First-principles data

According to PBE, the neutral Ga vacancy in spinel magnesium gallate (28-atom cell) has a total spin magnetic moment of the cell of 2.999 μ_B and a highest spin moment of any atom of 0.379 μ_B.
At the MS2 level, Se substituting for I in CaH12O6I2 (P321) (1 in 4) shows a calculated widest DOS gap near the Fermi level EF of 2.345 eV and a calculated energy gap between occupied and unoccupied states of 0.696 eV.
According to PBEsol, an ordered Cd0.2Zn0.8S(11-20) slab (#160) (5.8 Å film) has a conduction band minimum below the vacuum level of 3.75 eV.
At the r²SCAN level, a substitutional Bi impurity at the Ti site in 1T-titanium disulfide (under +1% of biaxial strain in the (0001) plane, 1 in 9) (remark: doubtful: it includes the strain energy of another functional's geometry) shows a substitution energy E_sub of 5.26 eV.
At the HSE06 level, a titanium dioxide-II(001) slab (9.8 Å film) shows an ionization potential (IP) of 7.98 eV. Measurements on TiO2 (P42/mnm) find an ionisation energy of 7.36 eV (single crystal, (001) face, photoelectron spectroscopy).
At the vdW-DF-cx level, Al substituting for Si in TiSiO4 (I-4) (1 in 4) (remark: doubtful) shows a total spin magnetic moment of the cell of 0.170 μ_B and a highest spin moment of any atom of 0.018 μ_B.
According to PBE, a neutral Ga-on-As antisite defect in ordered GaSb0.25As0.75 (#215) (32-atom cell) (remark: doubtful: the moment doesn't fit the electron count, so bands are partly filled on this k-mesh) has a total spin magnetic moment of the cell of 0.597 μ_B and a highest spin moment of any atom of 0.069 μ_B.
According to PBE, a SnGe2STe2(010) slab (#8) (6.3 Å film) has a conduction band minimum below the vacuum level of 4.20 eV.
According to RPBE, an YSc2InN4(100) slab (#139) (9.3 Å film) has an ionization potential (IP) of 3.27 eV.
According to PBEsol, an In3NAs2(100) slab (#119) (6.1 Å film) has a vacuum work function of 4.64 eV.
According to PBEsol, an ordered CoSi0.25Ge0.75(010) slab (#8) (7.3 Å film) has a near-Fermi-level density of states (DOS, window half-width ≈ 0.2 eV) of 0.851 states/eV per atom.
According to r²SCAN, the (110) surface of alpha-WB (I41/amd) (4.4 Å film) has a vacuum work function of 4.63 eV.
According to MACE-MPA-0+D3(BJ) (machine-learned potential), YScInN3 (Imm2) has a lowest optical phonon frequency at Γ (imaginary shown as negative) of 127.0 1/cm.
At the PBEsol level, a substitutional Pb impurity at the Li site in KLiTe (#129) (under +1.5% of biaxial strain in the (001) plane, 1 in 8) shows a substitution energy E_sub of 3.15 eV.
According to AM05, a substitutional W impurity at the Mo site (site 2 of 2) in VMoN2 (#164) (1 in 8) has a near-Fermi-level density of states (DOS, window half-width ≈ 0.4 eV) of 0.470 states/eV per atom.
According to HSE06@PBE, a neutral I vacancy (site 2 of 2) in Ge3Br2I4 (P-3m1) (36-atom cell) has a calculated widest DOS gap near the Fermi level EF of 1.193 eV, a calculated energy gap between occupied and unoccupied states of 0.533 eV, a total spin magnetic moment of the cell of 1 μ_B and a highest spin moment of any atom of 0.092 μ_B.